ordered Hf₀.₂₅Ti₀.₇₅Si (space group Pm, no. 6), W atom occupying a Hf lattice site (W_Hf), 1 in 4 / r²SCAN / density of states within about 0.4 eV of the Fermi level 0.371 states/eV per atom
AlTaO₄ (aluminum tantalate) (space group Cmmm, no. 65) / PBE / volume 10.6 Å³/atom; vs lab value: AlTaO4 (C2/m): volume = 11.73 Å³/atom (diffraction)